compound, space group, system, method, remark, result, lab value
Cs2ZnTiTe4, "I-42m, no. 121", -, DD-r2SCANH, -, calculated E_g^dir 2.659 eV, -
HfTaCd, P4/nmm, -, LAK, -, volume per atom 22 Å³ per atom, -
Fe3In, "Pm-3m, no. 221", -, MACE-MPA-0 (machine-learned potential), -, Hill-averaged shear modulus G_H 66.96 GPa; Young's modulus (Voigt–Reuss–Hill average) 174.8 GPa; elastic stiffness c11 197.6 GPa; elastic stiffness c12 125.1 GPa; elastic stiffness c44 100.9 GPa; Poisson's ratio (Hill) 0.305, -
Y2ZnAl3, P3m1, on the lattice of Y2ZnGa3, DFT (LDA), -, density of states within about 0.2 eV of the Fermi energy 0.524 states/eV per atom, -
Ni2B, "I4/mcm, no. 140", (001) plane strained biaxially by -1%, optB88-vdW, -, density of states within about 0.2 eV of the Fermi energy 0.579 states/eV per atom, -
ZrCr2Mn, F-43m, -, optB88-vdW, -, density of states within about 0.2 eV of the Fermi energy 0.797 states/eV per atom; avg. Fermi velocity v_F 3.656 10⁵ m/s, -
Ni2AuAl, P4/mmm, -, OFR2, "doubtful: the average over energy may be far from the value at the Fermi level itself, and can even change the other way", density of states within about 0.2 eV of the Fermi energy 0.412 states/eV per atom; avg. Fermi velocity v_F 2.384 10⁵ m/s, -
CsLi2F3, "I4/mmm, no. 139", -, DD-r2SCANH+SOC, -, calculated E_g^dir 12.54 eV, -
LiO3, "Imm2, no. 44", -, MS0, -, volume per atom 9 Å³ per atom, volume = 9.78 Å³/atom (diffraction)
Sc2InAlN4, Cmmm, -, mTASK, -, m_e* 0.37 m_e, -
AlB3P4, Cm, "+1.6% biaxial strain in the (010) plane, other dimensions held", AM05, -, energy relative to the unstrained structure 7.481 meV atom⁻¹; mean in-plane normal stress in the tension-positive convention 5.277 GPa, -
Pb4Ir2Pt2C3N, Fmmm, -, hybrid DFT (HSE06), without LO-TO splitting, maximum zone-center phonon frequency (no LO-TO splitting) 974 1/cm, -
RhCu2, "Immm, no. 71", -, WC, -, "density of states within about 0.2 eV of the Fermi energy 1.042 states/eV per atom; avg. Fermi velocity v_F 3.115 10⁵ m/s; polarization-averaged intraband plasma energy 5.612 eV; bulk resistivity × MFP, directional mean 7.318 10⁻¹⁶ Ω m²", -
BeZn2SeTeS, Cm, -, DFT (r2SCAN), -, lowest ω_opt(Γ) (< 0 if imaginary) 48.42 1/cm; average electronic part of the relative permittivity 6.371; isotropically averaged refractive index n(λ → ∞) 2.524, -
InGaAlAs3, "P63mc, no. 186", -, DFT (r2SCAN), -, crystal density 4.898 g cm⁻³; nearest-neighbor distance averaged over all atoms 2.487 Å; unit-cell edge length a 4.100 Å; unit-cell parameter c 20.32 Å; mean distance d_avg of the 4 nearest atoms from the As site 2.522 Å, -
In4NSbPAs, "Cm, no. 8", uniaxial strain ∥ [010]: -0.75%, PET-OMat-S+D3(BJ) (machine-learned potential), -, energy relative to the unstrained structure 0.282 meV atom⁻¹; uniaxial tensile stress (negative in compression) -0.443 GPa, -